1. half-Heusler TiNiSn [F-43m]: r2SCAN average volume per atom 17.2 A^3/atom [lab value: volume 17.47 Å³/atom (diffraction)]
2. B19 MoIr [Pmma]: PBE bulk modulus K 311 GPa
3. RbMn3O6 [Cm]: r2SCAN calculated minimum direct band gap 0.66 eV
4. potassium copper iron selenide KCuFe2Se4 [P2, no. 3]: r2SCAN largest atomic magnetic moment 3.32 Bohr magnetons, μ_0M_s 0.00 T, FM stabilisation energy against the most favourable competing order -390 meV per magnetic atom